Calculated properties

[r²SCAN+rVV10] ordered Mg0.8Zn0.2O (space group C2/c, monoclinic): ρ = 4.33 g cm⁻³, signed distance to the hull of all other phases (positive above) = 13 meV atom⁻¹, cohesive energy = 5.06 eV per atom
[r²SCAN] Ga4As2O9 (space group P2/m, monoclinic): K0 = 120 GPa
[r²SCAN] Ba7I2F12 (space group I4/mmm, tetragonal): cell volume per atom = 22.9 A^3/atom
[r²SCAN] Co2NbGa (space group Fm-3m): maximum local moment m_max = 1.18 μ_B, magnetization = 0.45 T, magnitude of the spin polarisation P at the Fermi energy = 100 %, energy change from FM to the most stable non-FM ordering = 122 meV per magnetic atom [expt.: saturation moment per atom 0.4475 μB (10 K, magnetization)]
[r²SCAN+rVV10] GdBi15Te15Se16S (space group P1): ρ = 7.20 g cm⁻³, signed distance to the hull of all other phases (positive above) = 69 meV atom⁻¹, cohesive energy = 2.99 eV per atom
[r²SCAN+rVV10] Pa2O3(OH)4·5H2O (space group C2, monoclinic): cell volume per atom = 10.0 A^3/atom
[r²SCAN] Be4NiCo3 (space group Im-3m, cubic): ρ = 6.62 g cm⁻³, signed distance to the hull of all other phases (positive above) = 7 meV atom⁻¹, cohesive energy = 4.51 eV per atom, Fermi-level density of states = 0.62 per eV per atom
[r²SCAN+rVV10] AgAsSe2 (space group P-1, triclinic): ρ = 5.73 g cm⁻³, signed distance to the hull of all other phases (positive above) = 32 meV atom⁻¹, cohesive energy = 3.02 eV per atom
[r²SCAN] Al2O3 (space group P-1, triclinic): ρ = 3.62 g cm⁻³, signed distance to the hull of all other phases (positive above) = 44 meV atom⁻¹, cohesive energy = 6.41 eV per atom [expt.: Al2O3 (phase not stated): density 3.98 g/cm³ (single crystal, whisker), cohesive energy 3076 kJ/mol (298 K, standard enthalpy of atomisation)]
[r²SCAN] ReAs (space group P213, cubic), elements: metals: formation energy of the most stable exchange antisite pair = 2.40 eV
[r²SCAN] Al2TaLi (space group P4/mmm, tetragonal): total magnetic moment per atom = 0.00 μ_B/atom
[r²SCAN] Cu4BaAsS2 (space group P4/mmm, tetragonal): cell volume per atom = 17.6 A^3/atom
[LDA] HfSc3C3 (space group I4132, cubic): K0 = 135 GPa
[r²SCAN] BiBaCsTeO6 (space group P4/nmm, tetragonal): K0 = 68 GPa
[r²SCAN] ordered In0.2Al0.8 (space group R-3m, rhombohedral): elastic shear modulus = 17 GPa, elastic modulus = 47 GPa
[r²SCAN] W16O47(O2) (space group P1): total magnetic moment per atom = 0.00 μ_B/atom